DFT results

formula & symmetry & theory & remark & result & lab value \\
\hline
RbPb$_2$Cl$_5$ (rubidium lead chloride) & No. 14 & GGA-PBEsol & - & a-axis lattice constant 8.924 Å; b-axis lattice constant 7.919 Å; c-axis length 12.491 Å & - \\
full-Heusler Ni2HfSn & Fm-3m & HSE06+D3 & - & a-axis lattice constant 6.140 Å & a = 6.24 Å (diffraction) \\
AlO(OH) & Pmn21 & HSE & - & computed band gap E$_g$ 7.9 eV & - \\
intermetallic VCo$_3$ & No. 194 & BLYP & - & magnetic moment 0.0 μB per atom & - \\
Pb$_7$O$_7$BBr$_3$ & No. 15 & HSE & - & atomic volume 22 A^3/atom & volume = 21.17 Å³/atom (293 K, diffraction) \\
Sr$_2$CaWO$_6$ (strontium calcium tungsten oxide) & No. 14 & AM05 & - & atomic volume 14 A^3/atom & volume = 13.84 Å³/atom (293 K, diffraction) \\
2H-SnS$_2$ & No. 164 & r2SCAN0 & of the electrons alone, at long wavelengths & RI 2.34; birefringence Δn 0.575 & refractive index = 2.72 (CdI2 type, single crystal, at 2100 nm, in the basal plane, 300 K, reflectivity), size of the birefringence = 0.69 (CdI2 type, single crystal, at 690 nm) \\
K2NiF4-type TiSr$_2$O$_4$ & - & PBEsol, harmonic, on the crystal relaxed again in that & without LO-TO splitting & top zone-centre optical mode 558 1/cm & highest zone-centre phonon = 578 cm⁻¹ (powder, Raman) \\
orthorhombic BaH$_2$ & - & BLYP & - & a-axis lattice constant 6.978 Å; b-axis lattice constant 4.200 Å; c-axis length 7.984 Å & a = 6.792, b = 4.168, c = 7.858 Å (diffraction, on the paper's own axes) \\
CaCuP2O7 & P21/c & HSE & - & spin moment per Cu atom 0.79 Bohr magnetons & - \\
Nd2Ti2O7 & P21 & B3LYP & 4f levels left out & computed band gap E$_g$ 5.0 eV & - \\
monazite-type SrSeO$_4$ & - & BEEF-vdW & - & atomic volume 16 A^3/atom & volume = 14.52 Å³/atom (diffraction) \\